LDA gives a free-standing 2D crystal of NbMo₄SSe₉ (Cm) (2-layer slab) a theoretical band gap of 0.00 eV. r2SCAN predicts that a MgBiO₃(112̄0) slab (R3̄) (11.1 Å thick layer) has an E_vac − E_VBM of 6.09 eV. HISS gives YPo (Fm-3m) an atomic volume of 31.3 A^3/atom. Measurements on it find a volume of 30.53 Å³/atom (diffraction). rev-vdW-DF2 predicts that an Ir₂Pt(0001) slab (P3̄m1) (20.0 Å thick layer) (remark: doubtful: it includes the strain energy of another functional's geometry) has a surface energy per unit area of 2.93 J m⁻². PBEsol predicts that the neutral W vacancy (V_W) in D019 WIr₃ (24-atom host supercell) has a DOS within ~0.4 eV of E_F of 0.560 states/eV per atom. HISS predicts that a B₂NP(100) slab (P4̄m2) (7.2 Å thick layer) has a theoretical minimum direct band gap of 1.964 eV. PBEsol+DMFT predicts that an Ir substitutional on Co (Ir_Co) (site 4 of 4) in Fe₂Co₃ (P6̄m2) (16.7% Ir doping) has a long-time d-shell moment in the paramagnet (maximum over sites) of 1.333 Bohr magnetons and a largest unscreened (instantaneous) d-shell local moment of 2.242 Bohr magnetons. MACE-MPA-0 (machine-learned potential) predicts that a Nb₂Mo₃(0001) slab (R3̄m) (9.2 Å thick layer) has a surface energy per unit area of 3.27 J m⁻². PBEsol predicts that the (110) surface of Sc2PdCu (P4/mmm) (4.6 Å film) has a theoretical band gap of 0.00 eV. r2SCAN+SOC gives a Ga substitutional on Al (Ga_Al) in Ta₄NiAl (P4/mcc) (substitution level 1/4) (remark: doubtful: it includes the strain energy of another functional's geometry) a substitutional energy of -0.37 eV. r2SCAN+SOC gives a Zr₂NiP₂(101̄0) slab (P6₃/mmc) (6.5 Å thick layer) (remark: doubtful) a DOS within ~0.2 eV of E_F of 0.427 states/eV per atom. r2SCAN predicts that a Zn substitutional on Cu (Zn_Cu) (next to 8 Cu) in D03 Cu₃Al (16.7% Zn doping) has a DOS within ~0.4 eV of E_F of 0.212 states/eV per atom. r2SCAN+rVV10 gives a Mn substitutional on Cu (Mn_Cu) in CoCuSn₄ (P4/mmm) (substitution level 1/4) (remark: doubtful) a DOS within ~0.4 eV of E_F of 0.409 states/eV per atom, a spin polarization near the Fermi level of -4.34 %, a total magnetic moment per cell of 0.998 Bohr magnetons and a max. atomic spin moment m_s of 3.363 Bohr magnetons. PBEsol gives IrAlO₄ (P2₁/c) a DOS within ~0.4 eV of E_F of 0.373 states/eV per atom. PBEsol predicts that a CeRhPb(101̄0) slab (P6̄2m) (6.5 Å thick layer) has a DOS within ~0.2 eV of E_F of 2.552 states/eV per atom, a spin polarization near the Fermi level of 69.94 % and a max. atomic spin moment m_s of 0.647 Bohr magnetons. r2SCAN gives the neutral Rh vacancy (V_Rh) in WRh₂Al (P4/mmm) (32-atom host supercell) an average displacement of first-nearest-neighbor atoms away from the defect site of -0.037 angstrom and a maximum host-atom displacement of 0.078 angstrom.